First-principles data

PBEsol gives CuAlCl4 (cuprous aluminum tetrachloride) (P-42c, tetragonal) (applied [001]–[110] shear of +4.5%) (remark: without LO-TO splitting) a highest Γ-point phonon frequency of 500 cm⁻¹.

r2SCAN predicts that B2 PtAl (Pm-3m, cubic) (remark: without LO-TO splitting) has a highest Γ-point phonon frequency of 225 cm⁻¹.

rev-vdW-DF2 predicts that GeTe (germanium telluride) (F-43m, cubic) has a V/N of 37.8 Å³/atom. Measurements on GeTe (Fm-3m) find a volume of 27.27 Å³/atom (diffraction).

r2SCAN predicts that a 2D sheet of TaMoS2Se2 has a formation energy of -0.96 eV per atom.

PET-OMAD-S (machine-learned potential) gives FeNi2O4 (Fd-3m, cubic) a V/N of 9.1 Å³/atom.

PBE+D3(BJ) gives Sn3S5Se (P3m1, trigonal) ([0001] axis strained uniaxially by +1.5%) a V/N of 23.2 Å³/atom.

SCAN predicts that a 2D sheet of SnI2 (tin(II) iodide) has a computed smallest direct gap of 2.675 eV.

MACE-MPA-0 (machine-learned potential) gives W3MoO12 (P4, tetragonal) (-1.5% equibiaxial strain in (001)) a V/N of 14.0 Å³/atom.

rev-vdW-DF2 gives AlB3N4 (Imm2, orthorhombic) (under 3 GPa) an average electron effective mass of 0.52 mₑ.

PET-OMat-S (machine-learned potential) predicts that KMgAs (P4/nmm, tetragonal) has a G_Hill of 17.70 GPa, a VRH Young's modulus of 43.29 GPa, a C11 of 62.67 GPa, a C12 of 8.54 GPa, a C13 of 14.51 GPa and a C33 of 37.82 GPa.

MACE-MPA-0 (machine-learned potential) predicts that IrMoO5 (Amm2, orthorhombic) (-1.2% equibiaxial strain in (001)) has a V/N of 13.4 Å³/atom.

MACE-MPA-0 (machine-learned potential) predicts that CoZrN2Cl (F222, orthorhombic) (+3.6% equibiaxial strain in (001)) (remark: doubtful) has a strain energy of 8.245 meV atom⁻¹ and a mean in-plane stress (negative in compression) of 1.873 GPa.

r2SCAN predicts that BaCr3Mn4O12 (R-3) has a maximum local spin moment of 3.760 μB.

LDA (VWN) gives CoPtAl2 (P4/mmm) a net magnetization of 0.16 Bohr magnetons per atom.

MACE-MPA-0 (machine-learned potential) gives WVSe4 (Cmmm, orthorhombic) a formation energy of -0.33 eV per atom.

PBEsol gives rutile nickel fluoride (P42/mnm, tetragonal) a lattice parameter a of 4.637 Å, a c of 3.043 Å, a calculated density of 4.908 g/cm^3 and an average nearest-neighbor distance of 1.984 Å. Measurements on it find a = 4.651, c = 3.084 Å (tetragonal) and a density of 4.82 g/cm³ (rutile).

PET-OMat-S (machine-learned potential) predicts that GaVC2 (P63mc, hexagonal) has a lowest optical phonon frequency at Γ (imaginary shown as negative) of 69.81 cm⁻¹.

PBEsol predicts that Ag2InSn (P4/mmm, tetragonal) ((001) in-plane biaxial strain of +3%, no out-of-plane cell relaxation) (remark: doubtful) has a strain energy of 17.91 meV atom⁻¹.

LDA predicts that cubic potassium antimonide has a V/N of 34.3 Å³/atom. In the lab, it shows a volume of 38.29 Å³/atom (diffraction).

PBE predicts that NaCl-type scandium monoselenide has an electronic density of states near the Fermi level (within about 0.2 eV) of 0.640 states/eV per atom, an average band velocity magnitude at EF of 6.268 10⁵ m/s, a G_Hill of 38.79 GPa, a VRH Young's modulus of 100.6 GPa, a C11 of 196.1 GPa and a C12 of 25.39 GPa.

PBEsol predicts that MgFeTe2 (P3m1, trigonal) has a maximum local spin moment of 3.162 μB.

PBEsol predicts that titanium dioxide(B) (C2/m, monoclinic) has a directionally averaged hole effective mass (harmonic mean) of 3.755 mₑ. Experimentally, TiO2 (anatase, I41/amd) has a hole mass of 0.8 m_e (298 K).

HSE06@PBE gives SiSe2 (silicon diselenide) (I-42d, tetragonal) a computed smallest direct gap of 3.224 eV.

HSEsol predicts that YGaN2 (P3m1, trigonal) has a computed smallest direct gap of 2.118 eV.

PBEsol gives C15 CaPd2 (Fd-3m, cubic) a calculated density of 7.633 g/cm^3, an average nearest-neighbor distance of 2.844 Å, a lattice parameter a of 7.607 Å and a mean bond length between the Ca site and its 16 nearest neighbours of 3.189 Å. In experiments on it, a = 7.65 Å (MgCu2 type).

SevenNet-0 (machine-learned potential) gives SnCdSi2O6 (C2/c, monoclinic) a bulk elastic modulus of 82 GPa.

r²SCAN+SOC gives a 2D sheet of TiS2 (titanium disulfide) an IP of 6.08 eV.

LDA gives AlN (P-6m2) (started as WC type) a computed band gap of 0.00 eV. Experiment gives AlN (hexagonal, P63mc) a band gap of 6.3 eV.

r2SCAN gives SnCSi2O8 (Imm2, orthorhombic) a V/N of 9.9 Å³/atom.

PET-OMat-S (machine-learned potential) predicts that RhCo2Ni (Pmm2, orthorhombic) has a formation energy of 0.03 eV per atom.

PET-OMat-S+D3(BJ) (machine-learned potential) gives SbSeBr (antimony selenobromide) (Pnma, orthorhombic) a V/N of 28.3 Å³/atom.

LDA gives YSc2Ga2N5 (Imm2, orthorhombic) (+1.6% strain along [001], no Poisson relaxation) a directionally averaged hole effective mass (harmonic mean) of 0.441 mₑ, a strain energy of 3.182 meV atom⁻¹ and a uniaxial stress (tension positive) of 5.630 GPa.